Task: estimate the DFT-HSE06 result for K2MgBrClI2 in Immm.
Answer: mean atomic volume 34 Å^3/atom

Task: estimate the vdW-DF2 result for ScIrGa2 in Cmcm (remark: doubtful: it relaxed to a cell whose proportions differ from the given one's by over 8%).
Answer: mean atomic volume 19 Å^3/atom

Task: estimate the DFT-r2SCAN result for MgVGe in P4/nmm (at 2 GPa).
Answer: mean atomic volume 16 Å^3/atom

Task: estimate the DFT (LDA) result for P₃O₄Br in P4/mmm, no. 123.
Answer: mean atomic volume 12 Å^3/atom

Task: estimate the r2SCAN+D3(BJ) result for the cadmium indium tin oxide CdIn₂SnO₆ in R3, no. 146 (+3% axial strain in the [1-100] direction).
Answer: mean atomic volume 13 Å^3/atom

Task: estimate the DFT-PBEsol result for the Mg-Ag-Zn-Hg compound Mg₂AgZn₂Hg in C2/m, no. 12.
Answer: mean atomic volume 18 Å^3/atom

Task: estimate the DFT-r2SCAN result for the W-Mo-Co compound W₃MoCo₂ in Fmm2, no. 42.
Answer: mean atomic volume 14 Å^3/atom

Q: What does BEEF-vdW give for the calcium cobalt silicide CaCo₂Si₂ in I4/mmm, no. 139 (-1.2% equibiaxial strain in (001))?
A: The mean atomic volume is 15 Å^3/atom.

Task: estimate the DFT-r2SCAN result for Nb4AsP3 in Pmm2 (-4.5% biaxial strain in the (001) plane).
Answer: mean atomic volume 16 Å^3/atom

In the lab, ZrGeO4 (I41/a) shows a volume of 10.41 Å³/atom (diffraction).
Q: What does DFT-PBEsol give for ZrGeO4 in C2/m?
A: The mean atomic volume is 13 Å^3/atom.

Task: estimate the DFT-HSE06 result for layered perovskite Rb₂MgF₄ (+1% axial strain in the [100] direction).
Answer: mean atomic volume 17 Å^3/atom

Task: estimate the PET-OMat-S (machine-learned potential) result for the magnesium beryllium antimonide MgBe₂Sb₂ in P-3m1, no. 164.
Answer: mean atomic volume 20 Å^3/atom

Task: estimate the PET-OMat-S (machine-learned potential) result for the Mg-Sc-Fe-Co compound Mg₂Sc₆FeCo₃ in I4mm, no. 107.
Answer: mean atomic volume 18 Å^3/atom

Q: What does DFT-HSE06 give for Zr3Sc3Ru2Pd4 in I4/mmm (-1.6% biaxial strain in the (110) plane)?
A: The mean atomic volume is 17 Å^3/atom.

Task: estimate the GFN1-xTB (tight binding) result for zinc-blende BeSe in F-43m, no. 216 (-2.4% equibiaxial strain in (111)).
Answer: mean atomic volume 16 Å^3/atom

When NaBeAs (P63/mmc) is measured, the volume is 18.85 Å³/atom (diffraction).
Task: estimate the DFT-HSE06 result for NaBeAs in P4/nmm.
Answer: mean atomic volume 17 Å^3/atom